Calculated properties

NiC6N2H4Br2 (Pmc21) was studied in r2SCAN+rVV10, where its calculated Eg equals 1.8 eV. Sm(SeO3)Cl (Pnma) (at T = 300 K) was studied in r2SCAN meta-GGA, where its wavenumber below which modes carry 50% of the heat in a polycrystal with 100 nm grains equals 44 cm^-1 and its wavenumber below which modes carry 90% of the heat in a polycrystal with 100 nm grains equals 193 cm^-1. Positive charge carriers (holes) in LiCaAlN2 (P21/c) was studied in HSE06+SOC, where its thermopower S with 1e+18 carriers/cm³ at 900 K equals 812 μV/K, its thermopower S with 1e+19 carriers/cm³ at 900 K equals 613 μV/K, its thermopower S with 1e+20 carriers/cm³ at 900 K equals 416 μV/K and its thermopower S with 1e+21 carriers/cm³ at 900 K equals 223 μV/K. Cd4Te2SeS (I-42m) was studied in HSE06+SOC, where its undoped conductivity σ along lattice vector a divided by scattering time τ at 600 K equals 3.3e-05 ×10¹⁸ per Ω m s, its undoped conductivity σ along lattice vector a divided by scattering time τ at 900 K equals 0.0028 ×10¹⁸ per Ω m s, its σc/τ (undoped, 600 K) equals 3.2e-05 ×10¹⁸ per Ω m s and its σc/τ (undoped, 900 K) equals 0.0028 ×10¹⁸ per Ω m s. ThCu2 (P6/mmm) was studied in r2SCAN meta-GGA, where its phonon cut-off frequency ν_max equals 207 cm^-1, its phonon band centre equals 117 cm^-1, its Debye temp. (from avg. phonon frequency) equals 225 K, its maximum phonon gap width Δω_max equals 7 cm^-1, its zero-point energy equals 21.8 meV per atom and its specific isochoric heat capacity cv at T = 298 K equals 0.202 J/g·K. Within r2SCAN meta-GGA, Cu2FeSnS4 (I-42m) (at 300 K) is found to have a lattice thermal conductivity along the a axis within a single 100 nm grain of 3.8 W/m·K, a grain-interior phonon thermal conductivity parallel to b at 100 nm grain size of 3.8 W/m·K and a lattice thermal conductivity along the c axis within a single 100 nm grain of 3.5 W/m·K. BaAg2Sn2 (I4/mmm) was studied in r2SCAN meta-GGA, where its one-dimensional rms displacement of Ba atoms at 0 K equals 0.041 angstrom, its one-dimensional rms displacement of Ag atoms at 0 K equals 0.050 angstrom and its one-dimensional rms displacement of Sn atoms at 0 K equals 0.044 angstrom. Within r2SCAN+rVV10, α-vanadia (Pmmn) is found to have a largest electro-optic tensor element rij of 0.00 pm/V, a max. electro-optic FOM (n³r) of 0.00 pm/V and a maximum n³r/ε with ε along the applied field of 0.00 pm/V. Within r2SCAN and r2SCAN+rVV10, BaSr3Sb2O (I4mm) is found to have a high-frequency dielectric constant of 7.38, an ε0 − ε∞ of 9.81, an index of refraction (n) of 2.72, a birefringence magnitude of 0.113, a normal-incidence reflectance below the band gap of 0.213 and an electronic polarizability of 35.9 Å³ per formula unit. CsAuS (Cmcm) was studied in r2SCAN+rVV10 (remark: without LO-TO splitting), where its highest Γ-point phonon frequency equals 325 cm^-1. Within r2SCAN meta-GGA, CuBSeS (Cc) is found to have a powder d_eff of 10.1 pm/V, a maximum second-order NLO coefficient d for co-polarized fundamental and SH waves of 18.5 pm/V and a Miller coefficient of 0.025 pm/V. Within r2SCAN meta-GGA, Ba2PrNbO6 (R-3) (remark: 4f levels left out) is found to have an energy above the hull (EAH) of 0.0 meV per atom and a theoretical density of 6.25 g/cm3. In experiments on Ba2PrNbO6 (Fm-3m), the density is 6.462 g/cm³. Within r2SCAN meta-GGA, zinc-blende ZnS is found to have a low-frequency dielectric constant of 9. Experimentally, ZnS (F-43m) has a static permittivity of 8.3 (sphalerite, at 10^12 Hz). Within r2SCAN+SOC, GeSb2Se4 (R3m) (remark: The undoped crystal's own electrons and holes change the coefficient by 10 μV/K or more up to 10¹⁹ per cm³ at 300 K, up to 10²⁰ at 600 K and up to 10²⁰ at 900 K, and the second set's often at heavier doping and lower temperature too. Those values, of which some even have their sign reversed, hang on the gap, and on giving electrons and holes the same relaxation time. r2SCAN usually makes a gap too narrow. HSE06 gives these bands a gap of 0.08 eV) is found to have an undoped conductivity σ along lattice vector a divided by scattering time τ at 300 K of 1.4 ×10¹⁸ per Ω m s, an undoped conductivity σ along lattice vector a divided by scattering time τ at 600 K of 4.0 ×10¹⁸ per Ω m s, an undoped conductivity σ along lattice vector a divided by scattering time τ at 900 K of 7.7 ×10¹⁸ per Ω m s, a σc/τ (undoped, 300 K) of 0.45 ×10¹⁸ per Ω m s, a σc/τ (undoped, 600 K) of 1.3 ×10¹⁸ per Ω m s and a σc/τ (undoped, 900 K) of 3.2 ×10¹⁸ per Ω m s. Pb2UTeO8 (P21/c) (at T = 300 K) was studied in r2SCAN meta-GGA, where its wavenumber below which modes carry 50% of the heat in a polycrystal with 100 nm grains equals 52 cm^-1 and its wavenumber below which modes carry 90% of the heat in a polycrystal with 100 nm grains equals 289 cm^-1. FeGe (iron germanide) (C2/m) was studied in r2SCAN meta-GGA, where its phonon cut-off frequency ν_max equals 306 cm^-1, its phonon band centre equals 181 cm^-1, its Debye temp. (from avg. phonon frequency) equals 348 K, its maximum phonon gap width Δω_max equals 0 cm^-1, its zero-point energy equals 33.7 meV per atom and its specific isochoric heat capacity cv at T = 298 K equals 0.362 J/g·K. As measured, FeGe (cubic B20, P213) has a Debye temperature of 390 K (single crystal, calorimetric, low-temperature specific heat). Within r2SCAN meta-GGA, Y2Ag2Se3S (Cm) is found to have a position of the strongest Raman peak of 155 cm^-1, an area percentage of the strongest Raman peak of 13, a scattering efficiency of the most intense Raman band of 260 ×10⁻⁹ per cm per sr, a combined scattering efficiency of all Raman-active modes of 2100 ×10⁻⁹ per cm per sr and a ⟨ε∞⟩ of 7.64. Within HSE06 hybrid DFT, GeI2 (germanium diiodide) (R-3m) is found to have a high-frequency dielectric constant of 6.78, an index of refraction (n) of 2.60, a birefringence magnitude of 0.552, a normal-incidence reflectance below the band gap of 0.198 and an electronic polarizability of 16.8 Å³ per formula unit. Electrons in PdSnSe4 (C2/m) was studied in r2SCAN+SOC (remark: The undoped crystal's own electrons and holes change the coefficient by 10 μV/K or more up to 10¹⁹ per cm³ at 300 K, up to 10²⁰ at 600 K and up to 10²⁰ at 900 K, and the second set's often at heavier doping and lower temperature too. Those values hang on the gap, and on giving electrons and holes the same relaxation time. r2SCAN usually makes a gap too narrow. HSE06 gives these bands a gap of 0.32 eV), where its max. power factor/τ (Seebeck magnitude ≥ 100 μV/K, T = 300 K) equals 21 ×10¹⁰ W/(m K² s). WC-type MoN (P-6m2) (at 300 K) was studied in r2SCAN meta-GGA, where its median mean free path (MFP) of heat-conducting phonons equals 22 nm, its median group velocity of heat-carrying phonons equals 4.2 km s⁻¹ and its median τ of heat-carrying phonons equals 5.1 ps. SrMgZnF6 (P-31c) was studied in r2SCAN meta-GGA, where its formation energy equals -3.5 eV per atom. Within r2SCAN meta-GGA, Ca3Si9B36C (R3m) (at T = 300 K) is found to have a wavenumber below which vibrational modes carry 50% of the heat current of 104 cm^-1 and a wavenumber below which vibrational modes carry 90% of the heat current of 239 cm^-1. LaMnSbO (P4/nmm) (at 300 K) was studied in r2SCAN meta-GGA, where its median mean free path (MFP) of heat-conducting phonons equals 35 nm, its median group velocity of heat-carrying phonons equals 2.1 km s⁻¹ and its median τ of heat-carrying phonons equals 16 ps. BaPt2P3 (P21/c) was studied in r2SCAN meta-GGA, where its Ba a-axis RMS displacement at 298 K equals 0.118 angstrom, its b-axis RMS displacement of Ba at 298 K equals 0.180 angstrom, its √⟨u_c²⟩ of Ba at 298 K equals 0.112 angstrom, its Pt a-axis RMS displacement at 298 K equals 0.084 angstrom, its b-axis RMS displacement of Pt at 298 K equals 0.076 angstrom and its √⟨u_c²⟩ of Pt at 298 K equals 0.093 angstrom. TlFeBr4 (Pnna) was studied in HSE06 hybrid DFT, where its high-frequency dielectric constant equals 4.04, its index of refraction (n) equals 2.01, its birefringence magnitude equals 0.128, its normal-incidence reflectance below the band gap equals 0.113 and its electronic polarizability equals 23.6 Å³ per formula unit. Within r2SCAN meta-GGA, MgNb2B6 (P6/mmm) is found to have a room-temperature resistivity of 13 μΩ cm. CaY2O4 (Pnma) (at T = 300 K) was studied in r2SCAN meta-GGA, where its median mean free path (MFP) of heat-conducting phonons equals 7.2 nm, its median group velocity of heat-carrying phonons equals 3.0 km s⁻¹ and its median τ of heat-carrying phonons equals 2.1 ps. Within r2SCAN+rVV10 and r2SCAN, W3MoSe4S4 (P3m1) is found to have a frequency ω of the strongest infrared-active mode of 293 cm^-1, a maximum IR mode intensity of 94.5 km/mol, an infrared intensity sum of 151 km/mol and a highest polar longitudinal optical phonon frequency of 431 cm^-1. MgTe (magnesium telluride) (R3m) was studied in r2SCAN+rVV10, where its vibrational Helmholtz free energy at 50 K equals 28 meV per atom, its vibrational Helmholtz free energy at 100 K equals 22 meV per atom, its vibrational Helmholtz free energy at 200 K equals -1 meV per atom, its vibrational Helmholtz free energy at 298 K equals -36 meV per atom, its vibrational Helmholtz free energy at 600 K equals -184 meV per atom and its vibrational Helmholtz free energy at 1000 K equals -441 meV per atom. ordered ZnSe0.5S0.5 (P3m1) was studied in r2SCAN meta-GGA, where its position of the strongest Raman peak equals 187 cm^-1, its area percentage of the strongest Raman peak equals 54, its scattering efficiency of the most intense Raman band equals 39 ×10⁻⁹ per cm per sr, its combined scattering efficiency of all Raman-active modes equals 72 ×10⁻⁹ per cm per sr and its ⟨ε∞⟩ equals 5.84. Sc2Se3 (Immm) was studied in r2SCAN meta-GGA, where its vibrational Helmholtz free energy at 50 K equals 29 meV per atom, its vibrational Helmholtz free energy at 100 K equals 26 meV per atom, its vibrational Helmholtz free energy at 200 K equals 6 meV per atom, its vibrational Helmholtz free energy at 298 K equals -24 meV per atom, its vibrational Helmholtz free energy at 600 K equals -161 meV per atom and its vibrational Helmholtz free energy at 1000 K equals -402 meV per atom. CaYO(BO3) (Pnma) (at 300 K) was studied in r2SCAN meta-GGA, where its wavenumber below which vibrational modes carry 50% of the heat current equals 77 cm^-1 and its wavenumber below which vibrational modes carry 90% of the heat current equals 224 cm^-1.